DFT results

Zr4PbO2 in P63/mmc, (10-15) surface by r²SCAN -> surface energy per unit area 1.26 J m-2
half-Heusler TaFeSb in F-43m by r2SCAN+rVV10 -> bulk modulus B0 195 GPa
La-Co-Al compound LaCoAl in #62, (101) slab by r²SCAN -> work function φ 2.62 eV
TbCu4Cd in F-43m, (111) surface by r²SCAN -> surface energy per unit area 1.48 J m-2
SiAs2Se4 in P42/m by HSE -> calculated band gap 2.21 eV
GaAl3N4 in Cm by r2SCAN+rVV10 -> net magnetic moment μ 0.00 μB per atom
silver selenide Ag₂Se in #14 by r²SCAN -> density ρ 7.86 g/cm3, formation energy with respect to competing phases 18 meV/atom, cohesive energy 2.87 eV/atom [measured: Ag2Se (P212121): cohesive energy 2.91 eV per atom (heats of formation); Ag2Se (α, orthorhombic, P212121): density 8.24 g/cm³ (X-ray)]
potassium zirconium tin telluride K₂ZrSnTe₄ in #13, (101̄) slab, slab: large by the study of adsorption in HSE06 (starting from r2SCAN+rVV10's structures) -> adsorption energy E_ads of CO calculated with the HSE06 hybrid functional -0.64 eV
Ga₂Ge₂O₇ in #12 by GGA-PBEsol -> density ρ 5.27 g/cm3, formation energy with respect to competing phases 85 meV/atom
Al2SbAs in R3m, neutral Al vacancy by r2SCAN+rVV10 -> change in total supercell magnetisation on introducing a vacancy 0.00 Bohr magnetons
nickel indium nitride Ni₄In₂N in #141 by r²SCAN -> bulk modulus B0 155 GPa
Zn₃(BO₃)₂ in #58, (100) slab, against: CdTe by r2SCAN+rVV10 -> VBM depth below vacuum (semi-local functional) 5.48 eV, electron affinity (semilocal DFT) 2.09 eV
CsYTe4 in P4/nmm, (112) surface by r2SCAN+rVV10 -> surface energy per unit area 0.33 J m-2
barium copper thorium sulfide Ba₂Cu₂ThS₅ in #12, (100) slab by r²SCAN -> surface energy per unit area 0.53 J m-2
Nb4N5 in I4/m, (001) surface by r²SCAN -> work function φ 3.18 eV
Li₂₉MgZnO(CN₂)₁₅(NH₂) in #8 by r²SCAN -> E_form -0.76 eV/atom
La3ThW6O24 in P1 by HSE -> largest site-resolved magnetic moment 0.33 Bohr magnetons, magnetic polarization J 0.02 T
sodium vanadium oxide NaV₂O₅ in #12 by harmonic phonons (r2SCAN, with PBEsol+U's Born charges) -> lowest optical phonon frequency ω_opt(Γ) in r2SCAN (< 0 if imaginary) -31 1/cm, highest Γ-point phonon frequency without LO-TO splitting (r2SCAN) 1036 1/cm, ω_min at cell-doubling q-points (r2SCAN, negative if imaginary) -57 1/cm, largest-magnitude imaginary frequency in the r2SCAN phonon spectrum (shown as negative, 0 if none) -57 1/cm, highest frequency in the r²SCAN phonon dispersion 1055 1/cm [measured: NaV2O5 (alpha' high-temperature orthorhombic, Pmmn): highest zone-centre phonon 970 cm⁻¹ (single crystal, 300 K, polarized Raman scattering)]
LiTlBa₂Mg₄W₂O₈(PO₄)₄ in #12 by r2SCAN+rVV10 -> E_form -2.60 eV/atom
(NH₄)₂Cd(NH₃)₂(C₂O₄)Cl₂ in #2 by DD-RSH-CAM with spin-orbit coupling -> calculated band gap 7.63 eV
Pb₃NdAlTi₃O₁₂ in #8 by r²SCAN -> E_form -2.77 eV/atom
rubidium scandium zirconium nitride RbSc₄Zr₃N₈ in #166, face: (1 0 13) by r²SCAN -> percentage area of the main crystallographic form in the equilibrium habit 61 %, elongation of the Wulff polyhedron 1
GaTeBr in P3m1 by r2SCAN+D4 -> bulk modulus B0 21 GPa
Bi16HgZr15O56 in P1 by r²SCAN -> E_form -2.46 eV/atom
calcium lutetium yttrium oxide CaLuYO₄ in #62 by r²SCAN -> modulus of elasticity in shear 70 GPa, elastic modulus (E) 173 GPa
Li₃SbS₄ in #31 by r2SCAN+rVV10 -> net magnetic moment μ 0.00 μB per atom
silver copper oxide AgCu₂O₄ in #4, (101) slab by r²SCAN -> work function φ 6.09 eV
Hf₂GeN in #194 by r²SCAN -> net magnetic moment μ 0.00 μB per atom
KBaPdTaO₆ in #216, (110) slab by r2SCAN+rVV10 -> ionization potential 6.31 eV
thorium bismuth selenide Th₂BiSe in #166 by r2SCAN+rVV10 -> E_form -1.24 eV/atom
ScSeS in #14 by r²SCAN -> E_form -1.55 eV/atom
tantalum nitride Ta₂₀N₁₉ in #166, (101̄7) slab by r²SCAN -> surface energy per unit area 3.04 J m-2